Simulation summary

crystal & space group & case & functional & ΔH$_f$ [eV/atom] & experimental value \\
\hline
tetragonal K$_2$UO$_4$ (potassium uranate) & No. 139 & no spin & r²SCAN+rVV10 & -2.87 & K2UO4 (I4/mmm): formation enthalpy -1920.7 kJ/mol (298.15 K, solution calorimetry) \\
defect chalcopyrite CdGa2S4 & I-4 & - & hybrid DFT (HSE06) & -0.82 & - \\
orthorhombic SnMgAsP & No. 24 & - & r²SCAN+rVV10 & -0.40 & - \\
O3-type sodium chromite & - & - & r²SCAN+rVV10 & -2.33 & formation enthalpy -876.5 kJ/mol (298 K, Kubaschewski's thermochemical tables) \\
tetragonal BiIn$_7$Rb$_2$ & No. 115 & - & r²SCAN+rVV10 & -0.23 & - \\
orthorhombic GaCdAgTe$_3$ & No. 20 & - & DFT (r2SCAN) & -0.41 & - \\
tetragonal AlPt$_4$Ni$_3$ & No. 139 & no spin & DFT (r2SCAN) & -0.38 & - \\
Ca3Rh4Sn4 & I-43m & - & DFT (r2SCAN) & -0.69 & - \\